Computed values

ordered Ge₀.₇₅Si₀.₂₅ (C2/m, no. 12) by r²SCAN -> softest optical mode frequency at q = 0 (negative if unstable) 68.91 cm^-1
ordered PbS₀.₅Se₀.₅ (R3̄m, no. 166), +4.5% biaxial strain in the (0001) plane by GGA-PBE -> softest optical mode frequency at q = 0 (negative if unstable) -56.91 cm^-1
rock-salt potassium fluoride, +1% uniaxial strain along [001] by r2SCAN+D3(BJ)-ATM -> softest optical mode frequency at q = 0 (negative if unstable) 184.2 cm^-1, orientationally averaged electronic relative permittivity εr,∞ 1.940, directionally averaged long-wavelength refractive index 1.393, birefringence Δn (ne − no) 0.000; vs lab value: unstrained KF (Fm-3m): electronic permittivity 1.85; unstrained KF (cubic, Fm-3m): refractive index 1.355 (single crystal, at 2000 nm, 298 K)
CdZn3S4 (Pm), -0.8% biaxial strain in the (100) plane by GGA-PBEsol -> softest optical mode frequency at q = 0 (negative if unstable) 47.64 cm^-1, orientationally averaged electronic relative permittivity εr,∞ 6.096, directionally averaged long-wavelength refractive index 2.469
Li₂CuSb (F4̄3m, no. 216), +2% biaxial strain in the (001) plane, other dimensions held by revPBE -> softest optical mode frequency at q = 0 (negative if unstable) 99.94 cm^-1
ordered InP₀.₅Sb₀.₅ (P3m1, no. 156) by PET-OMAD-S (machine-learned potential) -> softest optical mode frequency at q = 0 (negative if unstable) 36.59 cm^-1
HfNbWC3 (P3m1) by MACE-MPA-0 (machine-learned potential) -> softest optical mode frequency at q = 0 (negative if unstable) 61.82 cm^-1
Mg6SeTe5 (Cmmm), +2.4% biaxial strain in the (001) plane by MACE-MPA-0 (machine-learned potential) -> softest optical mode frequency at q = 0 (negative if unstable) -110.5 cm^-1
Ge₂Si (I4̄m2, no. 119), -1% biaxial strain in the (110) plane by r²SCAN -> softest optical mode frequency at q = 0 (negative if unstable) 86.50 cm^-1
ZnSn₃O₄ (P4/mmm, no. 123) by MACE-MPA-0 (machine-learned potential) -> softest optical mode frequency at q = 0 (negative if unstable) -242.1 cm^-1
PtAg₂Au₃ (P4mm, no. 99) by EAM (force field) -> softest optical mode frequency at q = 0 (negative if unstable) 38.58 cm^-1
Fe₂Ni (C2/m, no. 12) by MEAM (force field) -> softest optical mode frequency at q = 0 (negative if unstable) 35.13 cm^-1
CuGaSeTe (P6̄m2, no. 187) by PBE+D3(BJ) -> softest optical mode frequency at q = 0 (negative if unstable) 21.48 cm^-1
cubic spinel trimanganese tetraoxide by PET-OMat-S (machine-learned potential) -> softest optical mode frequency at q = 0 (negative if unstable) -534.5 cm^-1
RuCoSi₂ (P4/mmm, no. 123) by GGA-PBEsol -> softest optical mode frequency at q = 0 (negative if unstable) 133.6 cm^-1
AsAlNSb (P3m1, no. 156) by PET-OMAD-S (machine-learned potential) -> softest optical mode frequency at q = 0 (negative if unstable) -195.7 cm^-1
CuAl5 (Pmmn) by EAM (force field) -> softest optical mode frequency at q = 0 (negative if unstable) 51.67 cm^-1
Sn₂SbI (P6̄m2, no. 187) by PET-OMAD-S (machine-learned potential) -> softest optical mode frequency at q = 0 (negative if unstable) 49.10 cm^-1
CuZn₂ScS₄ (I4̄2m, no. 121) by PET-MAD-S 1.6 (machine-learned potential) -> softest optical mode frequency at q = 0 (negative if unstable) 83.54 cm^-1
TiAl (P-6m2), +1.6% biaxial strain in the (11-20) plane, other dimensions held by GGA-PBEsol -> softest optical mode frequency at q = 0 (negative if unstable) 165.4 cm^-1
RbAgI₂ (P3̄m1, no. 164) by WC -> softest optical mode frequency at q = 0 (negative if unstable) 56.73 cm^-1
hcp zinc (P6₃/mmc, no. 194) by GGA-PBEsol -> softest optical mode frequency at q = 0 (negative if unstable) 71.29 cm^-1
NaKTaNbO₆ (R3, no. 146) by DFT-LDA -> softest optical mode frequency at q = 0 (negative if unstable) 52.07 cm^-1
SbGaPAs (P3m1, no. 156) by GGA-PBEsol -> softest optical mode frequency at q = 0 (negative if unstable) 29.45 cm^-1